Calculated properties

dicalcium silicide (Ca₂Si) (space group P6₃/mmc, #194) by DFT-PBEsol -> formation energy -0.45 eV/atom; vs experiment: Ca2Si (Pnma): formation enthalpy -168 kJ/mol, or -0.5804 eV/atom (powder, 298 K, Knudsen effusion mass spectrometry and microbalance)
shandite Ni₃Sn₂S₂, at p = 5 GPa by MACE-MPA-0 (machine-learned potential) -> mean atomic volume 15.6 Å3/atom; vs experiment: Ni3Sn2S2 (R-3m) at ambient pressure: volume 16.19 Å³/atom (diffraction)
strontium digallide (SrGa₂) (space group P6/mmm, #191), -1.5% uniaxial deformation along [1-100] by DFT-PBEsol -> mean atomic volume 25.1 Å3/atom
BST 50/50 (BaSrTi₂O₆) (space group Fm-3m, #225) by DFT-PBE -> mean atomic volume 12.7 Å3/atom
CoAg (space group P-3m1, #164) by EAM (force field) -> G_H 47.11 GPa, polycrystalline Young's modulus (Hill) 127.2 GPa, stiffness matrix element C11 211.1 GPa, stiffness matrix element C12 120.9 GPa, stiffness matrix element C13 94.59 GPa, stiffness matrix element C33 227.9 GPa
Ti3CN2 (space group Immm), -2.4% biaxial strain in the (001) plane by DFT-PBE -> maximum distance from Ti to its first-shell neighbors 2.151 angstrom, strain along the (001) plane normal 1.370 %
Ti₂W₂AlC₃ (space group P3m1, #156), +1% equibiaxial strain in (0001) by PET-OMat-S (machine-learned potential) -> mean atomic volume 12.2 Å3/atom
Pt4CuAl3 (space group P3m1) by DFT-PBEsol -> formation energy -0.56 eV/atom